First-principles data

| Crystal | Symmetry | Case | Theory | Atomic volume [Å^3/atom] | expt. |
|---|---|---|---|---|---|
| monoclinic HfMo2Se4Te2 | Cm | - | rVV10 | 24.4 | - |
| CSe2 | P-3m1 | - | rVV10 | 17.5 | - |
| orthorhombic BaInSn4 | Immm | - | PBEsol | 29.5 | - |
| BiInO3 | Pna21 | -0.8% uniaxial strain along [010] | PBEsol | 13.9 | unstrained BiInO3 (Pna21): volume 13.99 Å³/atom (diffraction) |
| monoclinic VMo2S4 | C2/m | - | MS-PBEl | 16.6 | volume 16.03 Å³/atom (diffraction) |
| Au5Cu3 | I4mm | at 4 GPa | r²SCAN | 15.0 | - |
| rhombohedral Sn3Zn2Te5 | R-3m | - | PBEsol | 27.4 | - |
| trigonal LaYGeN2O2 | P3m1 | - | MS-B86bl | 17.2 | - |
| tetragonal CrCoNi6 | I4/mmm | - | PBEsol | 10.5 | - |
| trigonal Sn3ZrS3Se5 | P3m1 | - | rev-vdW-DF2 | 24.9 | - |
| rhombohedral stannic sulfide (SnS2) | R-3m | (10-10) biaxial strain, ε = +1.5% | r²SCAN+D3(BJ) | 23.5 | - |
| cubic MgNbCu2 | Fm-3m | - | PBEsol | 14.6 | - |
| tetragonal Pb2Cd3SeTe4 | I4mm | - | MACE-MPA-0 (machine-learned potential) | 31.0 | - |
| monoclinic Y2S2Se | C2 | - | MACE-MPA-0+D3(BJ) (machine-learned potential) | 26.3 | - |
| tetragonal americium (Am) | I4/mmm | - | LDA | 21.6 | Am (Fm-3m): volume 29.30 Å³/atom (diffraction) |
| tetragonal Sr2PdLi | P4/mmm | - | PET-MAD-S 1.6 (machine-learned potential) | 30.3 | - |